First-principles data

* alpha-BeO, biaxially strained by -1.5% in the (0001) plane: DFT (PBE) V/N 7 Å³/atom; vs experiment: unstrained BeO (P63mc): volume = 6.90 Å³/atom (diffraction)
* fluorite-type SrCl₂ (space group Fm-3m), at 1.5 gigapascals: DFT-LDA calculated band gap Eg 5.1 eV; vs experiment: SrCl2 (Fm-3m) at ambient pressure: band gap = 7.5 eV